DFT results

Compound  Symmetry  System  expt.  Method  Remark  Result
chalcopyrite MgSnAs$_2$  I$\bar{4}$2d  -  -  LDA  -  bulk modulus 54 GPa
Ru2VIn  Fm-3m  -  -  HSE06  -  calculated least direct gap 0.89 eV; density 10.46 g/cm³; energy above competing phases 48 meV/atom
tetragonal Pb$_3$TiO$_5$  P4mm  -  -  r²SCAN  -  density 8.09 g/cm³; energy above competing phases 107 meV/atom; cohesive energy 4.90 eV/atom
orthorhombic Ti$_3$B$_3$N  Cmcm  (010) slab  -  r²SCAN  -  surface energy 2.10 J/m2
Na3BiO4  P2/c  (10-1) surface, atoms: as cut, against: water  -  r2SCAN+rVV10  -  semilocal ionisation energy 5.66 eV; semilocal electron affinity 4.00 eV
orthorhombic AgCu$_8$Hg$_4$Ge$_3$Te$_8$S$_8$  Imm2  -  -  r²SCAN  -  energy of formation -0.19 eV/atom
monoclinic Pd$_4$Pt$_3$  C2/m  -  -  r²SCAN  -  bulk modulus 212 GPa
trigonal ZrFe$_3$  P3m1  -  -  r²SCAN  -  net moment 1.59 μB/atom
tetragonal La$_2$O$_2$Te  I4/mmm  -  volume 22.13 Å³/atom (diffraction)  r2SCAN+rVV10  -  volume 22.1 Å³/atom
trigonal Li$_3$Nb$_6$O$_{11}$  P$\bar{3}$m1  -  -  r²SCAN  -  energy of formation -2.51 eV/atom
hexagonal SrCuP  P6$_3$/mmc  (10$\bar{1}$2) slab  -  r²SCAN  -  adsorption energy of whole CH4 in r2SCAN -0.16 eV
Ni2HfSb  P63/mmc  (20-21) surface, no spin  -  r²SCAN  perhaps lowered by a distortion  surface energy 0.77 J/m2